DFT results

| compound | symmetry | case | method | remark | result | lab value |
|---|---|---|---|---|---|---|
| monoclinic Hf<sub>2</sub>Zr<sub>2</sub>S<sub>3</sub>Se<sub>5</sub> | Pm, no. 6 | Ta substitutional on Zr (next to 1 S and 5 Se), on 1 of 4 sublattice sites | MS1 | - | theoretical largest eigenvalue gap in the neighborhood of the Fermi level 0.339 eV; theoretical occupied-unoccupied gap 0.000 eV | - |
| monoclinic CaGe<sub>3</sub>S<sub>4</sub> | Pm, no. 6 | - | TASK | - | theoretical largest eigenvalue gap in the neighborhood of the Fermi level 1.157 eV; theoretical occupied-unoccupied gap 1.157 eV | - |
| monoclinic HfGeSiN<sub>4</sub> | Cm, no. 8 | neutral vacancy on the Si sublattice (4-fold site), 28-atom supercell | DFT-HSE06 | - | theoretical largest eigenvalue gap in the neighborhood of the Fermi level 1.133 eV; theoretical occupied-unoccupied gap 0.000 eV; net μ<sub>spin</sub> per cell 2 Bohr magnetons; largest local magnetic moment (spin contribution) 0.574 Bohr magnetons | - |
| tetragonal MgAl<sub>2</sub>Se<sub>4</sub> | I-4, no. 82 | neutral vacancy on the Mg sublattice, 35-atom supercell | DFT-HSE06 | - | theoretical largest eigenvalue gap in the neighborhood of the Fermi level 2.851 eV; theoretical occupied-unoccupied gap 0.000 eV; net μ<sub>spin</sub> per cell 2 Bohr magnetons; largest local magnetic moment (spin contribution) 0.273 Bohr magnetons | - |
| cubic pyrochlore Ca<sub>2</sub>Nb<sub>2</sub>O<sub>7</sub> | - | - | PBE0 | - | theoretical largest eigenvalue gap in the neighborhood of the Fermi level 3.672 eV; theoretical occupied-unoccupied gap 3.672 eV | Ca2Nb2O7 (phase not stated): band gap = 4.3 eV (powder) |
| rhombohedral YAgSSe | R-3m, no. 166 | P substitutional on S, on 1 of 8 sublattice sites | DFT-HSE06 | doubtful | theoretical largest eigenvalue gap in the neighborhood of the Fermi level 0.791 eV | - |
| monoclinic YSc<sub>4</sub>Al<sub>2</sub>N<sub>7</sub> | C2/m, no. 12 | - | DFT (LDA) | - | theoretical largest eigenvalue gap in the neighborhood of the Fermi level 0.291 eV; theoretical occupied-unoccupied gap 0.291 eV | - |
| monoclinic RbZnInAs<sub>2</sub> | C2/m, no. 12 | - | DFT (LDA) | - | theoretical largest eigenvalue gap in the neighborhood of the Fermi level 0.273 eV; theoretical occupied-unoccupied gap 0.273 eV | - |
| Sn2GeSi3N8 | C2/m | Al substituting for Si (6-fold site), 1 in 6 | PBEsol+D3 | doubtful: the moment doesn't fit the electron count, so bands are partly filled on this k-mesh | theoretical largest eigenvalue gap in the neighborhood of the Fermi level 0.981 eV; theoretical occupied-unoccupied gap 0.000 eV | - |
| triclinic In<sub>7</sub>GaSe<sub>4</sub>S<sub>4</sub> | P1, no. 1 | Te substitutional on Se (site 1 of 4), on 1 of 8 sublattice sites | optB88-vdW | - | theoretical largest eigenvalue gap in the neighborhood of the Fermi level 0.610 eV; theoretical occupied-unoccupied gap 0.610 eV | - |
| MgTlO6I | P312 | - | B3LYP | - | theoretical largest eigenvalue gap in the neighborhood of the Fermi level 2.242 eV; theoretical occupied-unoccupied gap 2.242 eV | - |
| orthorhombic ordered Cd<sub>0.25</sub>Hg<sub>0.75</sub>Te | Pmn2<sub>1</sub>, no. 31 | I substitutional on Te (site 2 of 3), on 1 of 16 sublattice sites | DFT-HSE06 | - | theoretical largest eigenvalue gap in the neighborhood of the Fermi level 0.362 eV; theoretical occupied-unoccupied gap 0.000 eV | - |
| tetragonal ScGa<sub>3</sub>Al<sub>2</sub>N<sub>6</sub> | P-4m2, no. 115 | neutral Ga-on-Sc antisite, 48-atom supercell | DFT-PBEsol | - | theoretical largest eigenvalue gap in the neighborhood of the Fermi level 2.454 eV; theoretical occupied-unoccupied gap 2.454 eV | - |
| wurtzite SiC | - | Pd substitutional on Si, on 1 of 24 sublattice sites | GW (G0W0 from HSE06) | doubtful | theoretical largest eigenvalue gap in the neighborhood of the Fermi level 1.436 eV | undoped SiC (2H, P63mc): band gap = 3.2 eV |
| In3GaAl4N8 | P3m1 | - | OFR2 | - | theoretical largest eigenvalue gap in the neighborhood of the Fermi level 0.353 eV; theoretical occupied-unoccupied gap 0.353 eV | - |
| cubic ordered ZnSe<sub>0.25</sub>Te<sub>0.75</sub> | P-43m, no. 215 | Sb substitutional on Zn, on 1 of 16 sublattice sites | DFT-r2SCAN | - | theoretical largest eigenvalue gap in the neighborhood of the Fermi level 1.066 eV; theoretical occupied-unoccupied gap 0.000 eV | - |
| orthorhombic PBr<sub>5</sub> | Pbcm, no. 57 | - | r2SCAN0 | - | theoretical largest eigenvalue gap in the neighborhood of the Fermi level 3.622 eV; theoretical occupied-unoccupied gap 3.622 eV | - |
| monoclinic Ca<sub>2</sub>CrNbO<sub>6</sub> | P2<sub>1</sub>/c, no. 14 | - | HISS | not the ground state | theoretical largest eigenvalue gap in the neighborhood of the Fermi level 4.598 eV; theoretical occupied-unoccupied gap 4.598 eV; largest local magnetic moment (spin contribution) 2.595 Bohr magnetons | - |
| triclinic Sr<sub>2</sub>B<sub>2</sub>S<sub>5</sub> | P1, no. 1 | K substitutional on Sr (8-fold site), on 1 of 8 sublattice sites | DFT-HSE06 | - | theoretical largest eigenvalue gap in the neighborhood of the Fermi level 2.473 eV; theoretical occupied-unoccupied gap 1.065 eV; net μ<sub>spin</sub> per cell 1 Bohr magnetons; largest local magnetic moment (spin contribution) 0.250 Bohr magnetons | - |
| Sr3V2O8 | R-3m | Sc substituting for Sr (6-fold site), 1 in 12 | DFT-HSE06 | - | theoretical largest eigenvalue gap in the neighborhood of the Fermi level 4.628 eV; theoretical occupied-unoccupied gap 0.000 eV; net μ<sub>spin</sub> per cell 1 Bohr magnetons; largest local magnetic moment (spin contribution) 0.133 Bohr magnetons | undoped Sr3V2O8 (rhombohedral, R-3m): optical gap = 3.85 eV (fundamental absorption boundary, optical absorption) |
| zinc blende AlP | F-43m, no. 216 | Mo substitutional on Al, on 1 of 27 sublattice sites | RS-DDH | doubtful | theoretical largest eigenvalue gap in the neighborhood of the Fermi level 0.961 eV; theoretical occupied-unoccupied gap 0.961 eV; net μ<sub>spin</sub> per cell 1 Bohr magnetons | undoped AlP (zincblende, F-43m): band gap = 2.45 eV (298 K, indirect) |
| monoclinic YInAlN<sub>3</sub> | P2<sub>1</sub>, no. 4 | - | DFT-HSE06 | - | theoretical largest eigenvalue gap in the neighborhood of the Fermi level 3.191 eV; theoretical occupied-unoccupied gap 3.191 eV | - |
| tetragonal TlCuSe | P4/nmm, no. 129 | neutral vacancy on the Se sublattice, 24-atom supercell | B3LYP | - | theoretical largest eigenvalue gap in the neighborhood of the Fermi level 1.021 eV; theoretical occupied-unoccupied gap 1.021 eV | TlCuSe (P4/nmm): band gap = 0.56 eV (polycrystal, doped, Arrhenius fit of Hall carrier density) |
| tetragonal CuGa<sub>4</sub>AlTe<sub>8</sub> | P-42m, no. 111 | - | DFT-HSE06 | - | theoretical largest eigenvalue gap in the neighborhood of the Fermi level 1.015 eV; theoretical occupied-unoccupied gap 1.015 eV | - |